Ba2LaNbO6 (space group P4/mmm) by PBEsol → crystallographic density D_x 6.106 g/cc, average nearest-neighbor distance 2.262 angstrom, length of lattice vector a 4.341 angstrom, c 8.694 angstrom, average La-site bond length (6 nearest neighbors) 2.265 angstrom
B2 ScZn (space group No. 221) by PBE → crystallographic density D_x 4.857 g/cc, average nearest-neighbor distance 2.905 angstrom, length of lattice vector a 3.354 angstrom, average Sc-site bond length (8 nearest neighbors) 2.905 angstrom; vs lab value: a = 3.35 Å (diffraction)
BaO2PTa (space group No. 123) by r2SCAN → crystallographic density D_x 7.360 g/cc, average nearest-neighbor distance 2.337 angstrom, length of lattice vector a 4.176 angstrom, c 4.933 angstrom, average P-site bond length (2 nearest neighbors) 2.466 angstrom
Cl2Mg (space group No. 58) by r2SCAN → crystallographic density D_x 2.429 g/cc, average nearest-neighbor distance 2.488 angstrom, length of lattice vector a 5.806 angstrom, cell parameter along the b axis 6.055 angstrom, c 3.703 angstrom, average Mg-site bond length (6 nearest neighbors) 2.510 angstrom; vs lab value: Cl2Mg (hexagonal, R-3m): density 2.325 g/cm³ (observed)